First-principles data

Calculations on SrPbO3 (I4/mcm, tetragonal) with SCAN (remark: doubtful: it includes the strain energy of another functional's geometry) yield a formation energy from the elements of -1.90 eV atom⁻¹. Measurements on SrPbO3 (Pnma) find a formation enthalpy of -949.4 kJ/mol, or -1.968 eV/atom (powder, 298.15 K, isoperibol solution calorimetry in 6M HCl).
With r2SCAN meta-GGA, we obtain for Fr2AgBiBr6 (Fm-3m) an average ε_∞ of 4.530, an orientationally averaged refractive index in the long-wavelength limit of 2.128 and a birefringence (n_e − n_o) of 0.000.
Calculations on HfMn2Cu2Zn (Imm2, orthorhombic) with r2SCAN meta-GGA yield a ρ_calc of 10.09 g/cm3, a nearest-neighbor distance averaged over all atoms of 2.372 Å, a cell parameter a of 4.397 Å, a cell length b of 4.884 Å, a c lattice constant of 7.368 Å and a mean nearest-neighbour (NN) distance of copper for a coordination number of 6 of 2.460 Å.
Calculations on NbSi3C4 (Cm, monoclinic) with MACE-MPA-0 (machine-learned potential) yield a lowest zone-center optical phonon frequency (negative if imaginary) of 140.5 cm^-1.
Calculations on BaAuO4 (P-1, triclinic) (on the lattice of BaCuO4) with LDA+U yield a calculated smallest direct gap of 0.837 eV.
With DFT (PBEsol), we obtain for TlHfS2Cl (P2_1/m, monoclinic) (-3% uniaxial strain along [010]) a strain energy E_s of 6.384 meV/atom and a uniaxial stress (tension positive) of -2.712 GPa.
With HSE06 hybrid DFT, we obtain for BaPd4O8 (R-3m, rhombohedral) (on the lattice of BaNi4O8) (remark: doubtful: a missing or small moment may come from starting with too little spin, or none) an average DOS within approximately ±0.4 eV of the Fermi level of 0.400 states/eV per atom.
With DFT (PBEsol), we obtain for MnPd5 (P-62m, hexagonal) (remark: not the ground state) a net magnetization of 0.83 μ_B/atom.
With DFT-LDA, we obtain for CaMgS2 (P4/mmm, tetragonal) (remark: without LO-TO splitting) a highest phonon wavenumber at q = 0 (without LO–TO splitting) of 330 cm^-1.
With r²SCAN+rVV10, we obtain for SrSnO2 (Pmmn) a conduction-band effective mass of 0.67 m₀.
Calculations on CaMn2O8 (P-3m1) with HSE06+D3 (remark: doubtful: it relaxed to a cell whose proportions differ from the given one's by over 8%) yield an atomic volume of 16.1 Å^3/atom.
With r2SCAN meta-GGA, we obtain for Al3BSbAs3 (Amm2) a formation energy from the elements of -0.29 eV atom⁻¹.
With r2SCAN meta-GGA, we obtain for RbNa2Sc3Se6 (Cm, monoclinic) a ρ_calc of 4.072 g/cm3, a nearest-neighbor distance averaged over all atoms of 2.803 Å, a cell parameter a of 6.848 Å, a cell length b of 11.86 Å, a c lattice constant of 7.778 Å and a lattice angle β of the conventional cell of 107.1 °.
Calculations on Th3As4 (R-3m) with DFT (PBEsol) (remark: without LO-TO splitting) yield a highest phonon wavenumber at q = 0 (without LO–TO splitting) of 189 cm^-1.
Calculations on ScRhAu2 (P4/mmm, tetragonal) (+1.5% uniaxial strain along [110]) with MS2 yield an average DOS within approximately ±0.2 eV of the Fermi level of 0.142 states/eV per atom, a strain energy E_s of 1.265 meV/atom and a uniaxial stress (tension positive) of 1.806 GPa.
Calculations on AgTlGeSe4 (I-4) with HSE06 hybrid DFT yield a calculated band gap of 1.14 eV.